[TPSSh] cobalt(II) metavanadate [C2/m, #12]: largest local magnetic moment (spin contribution) = 2.568 μ_B; vs measured: ordered moment = 4.77 μB (for Co, including a large orbital part, at 4 K, by neutron diffraction, on a powder)
[DFT (LDA)] Mn2OSe [Fdd2, #43]: largest local magnetic moment (spin contribution) = 4.402 μ_B
[DFT-HSE06] Mn2CaNAs [Cmcm, #63] (remark: doubtful: it relaxed to a cell whose proportions differ from the given one's by over 8%): largest local magnetic moment (spin contribution) = 3.750 μ_B
[DFT-HSE06] triclinic cupric tungstate (remark: not the ground state): largest local magnetic moment (spin contribution) = 0.781 μ_B; vs measured: ordered moment = 0.67 μB (for Cu)
[TM] CaMnF6 [R-3], -4.5% uniaxial strain along [0001], other dimensions held: largest local magnetic moment (spin contribution) = 2.671 μ_B
[HISS] NiC2N2SeS [Cm, #8], uniaxially strained by +3% along [010]: largest local magnetic moment (spin contribution) = 1.630 μ_B
[DFT-r2SCAN] Mn2La2O3Te2 [I4/mmm, #139], -2.4% (100) biaxial strain (remark: doubtful: the result may have an error that comes from the set-up or the analysis): largest local magnetic moment (spin contribution) = 4.129 μ_B
[DFT-PBEsol] spinel nickel orthogermanate, 12 GPa: largest local magnetic moment (spin contribution) = 1.554 μ_B; vs measured: Ni2GeO4 (cubic, Fd-3m) at ambient pressure: ordered moment = 2.2 μB (for Ni, 4.2 K)
[DFT-HSE06] PdRuF6 [R-3], -0.5% biaxial strain in the (0001) plane: largest local magnetic moment (spin contribution) = 1.720 μ_B
[BEEF-vdW] NiMg2O3 [P-3m1, #164]: largest local magnetic moment (spin contribution) = 1.549 μ_B
[DFT (LDA)] Ni2Ag3 [R-3m] (remark: doubtful): largest local magnetic moment (spin contribution) = 0.232 μ_B
[DFT (LDA)] Ni3Pt5Ir [P31m, #157] (remark: doubtful: the smearing may have much effect on the result): largest local magnetic moment (spin contribution) = 0.528 μ_B
[DFT (LDA)] In6Ti [Fm-3m, #225], cell parameters taken from ZrIn6 (remark: doubtful): largest local magnetic moment (spin contribution) = 0.000 μ_B
[HISS] RuLaBa2O6 [R-3, #148], -1.5% (0001) biaxial strain (remark: not the ground state): largest local magnetic moment (spin contribution) = 1.966 μ_B, elastic strain energy = 4.163 meV/atom, average in-plane stress (σxx + σyy)/2 (tensile > 0) = -2.764 GPa; vs measured: unstrained RuLaBa2O6 (P-1): ordered moment = 1.96 μB (powder, for Ru, neutron diffraction)
[r2SCAN+rVV10] Rb2MnSnS4 [I-42m]: largest local magnetic moment (spin contribution) = 4.406 μ_B
[DFT-HSE06] dysprosium orthoaluminate [R-3c, #167]: largest local magnetic moment (spin contribution) = 4.932 μ_B; vs measured: DyAlO3 (Pnma): ordered moment = 8.2 μB (for Dy, 1.5 K)
[DFT-HSE06] Ni2TiCoN [P4/mmm, #123], cell parameters taken from CoPtNi2N (remark: doubtful): largest local magnetic moment (spin contribution) = 1.718 μ_B
[DFT-HSE06] Pb3CrSeTe3 [R3m, #160]: largest local magnetic moment (spin contribution) = 3.911 μ_B
[r2SCAN+D3(BJ)-ATM] VIn3O4Cl4 [Fmm2]: largest local magnetic moment (spin contribution) = 1.633 μ_B
[DFT-HSE06] Ge2RuNbO6 [R3, #146]: largest local magnetic moment (spin contribution) = 0.672 μ_B
[PBE0] FeLiO6Cl [P312, #149]: largest local magnetic moment (spin contribution) = 1.793 μ_B
[DFT-r2SCAN] SnMnNa2I6 [R3, #146]: largest local magnetic moment (spin contribution) = 4.641 μ_B
[PBEsol+SOC] Mn3Mg2O8 [P63mc, #186]: largest local magnetic moment (spin contribution) = 2.738 μ_B, largest orbital moment magnitude on any atom = 0.020 μ_B
[optB88-vdW+U] MnCdSe2 [Pmm2, #25] (remark: not the ground state): largest local magnetic moment (spin contribution) = 4.609 μ_B